compound, symmetry, measured, method, ΔE_f [eV per atom]
Be2LaPt3, #191, -, PBE, -0.95
BaCu, P63/mmc, -, r2SCAN, -0.04
beta-B4CaO7, -, "B4CaO7 (P21/c): formation enthalpy -3360.3 kJ/mol (single crystal, 298 K)", r2SCAN, -2.80
CaClI, #129, -, r2SCAN, -2.18
F6Li2Pd, #162, -, r2SCAN, -2.28
CsK3S4, #164, -, r2SCAN+rVV10, -1.12
F6SrZr, #67, -, r2SCAN, -4.16
B4HfIr3, #176, -, r2SCAN, -0.56
tetragonal ClOY, -, "formation enthalpy -1005 kJ/mol (powder, 298 K, solution calorimetry in 4 N HCl)", r2SCAN+rVV10, -3.51
LuO8RbW2, #164, -, r2SCAN, -2.71
CdGd2Mg2Ni2, #65, -, r2SCAN, -0.26
PaTc, #221, -, PBE, -0.14
rock salt ClLi, -, formation enthalpy -2.1179 eV/atom (298.15 K), r2SCAN, -2.07
Fe2P2Tl, #139, -, r2SCAN, -0.18
Al2B3, #166, -, r2SCAN, -0.02
CsRh2S2, #139, -, PBE, -0.51
BrCs2I, #123, -, r2SCAN+rVV10, -1.92
GeTi3, #82, -, PBEsol, -0.48
Hg2RhU2, #139, -, r2SCAN, -0.19
Hf2LiMgSb2, #115, -, PBE, -0.34
GeMo9, #129, -, r2SCAN, -0.01
Ca2IP, #166, -, r2SCAN, -1.64
Cu2Zn2S3, P3m1, -, r2SCAN, -0.60
PdTl, #221, -, r2SCAN+rVV10, -0.17